DFT results

DFT-r2SCAN predicts that VCr3SeS5 [P1] (remark: not the ground state) has a magnetic moment of 1.10 μB per atom.

In the lab, unstrained ZnS (P63mc) shows a volume of 19.81 Å³/atom (diffraction). DFT-PBEsol gives wurtzite ZnS [P63mc] (-0.8% uniaxial strain along [11-20]) a volume of 19.2 Å³ per atom.

PET-OMAD-S+D3(BJ) (machine-learned potential) predicts that ordered Zr0.75Ti0.25S2 [R-3m] (remark: without LO-TO splitting) has a highest phonon wavenumber at q = 0 (without LO–TO splitting) of 345 cm⁻¹.

PET-OMAD-S (machine-learned potential) gives Hf3TaAl2 [P-3m1] a maximum zone-centre phonon frequency ω_max of the modelled cell of 312.9 cm⁻¹.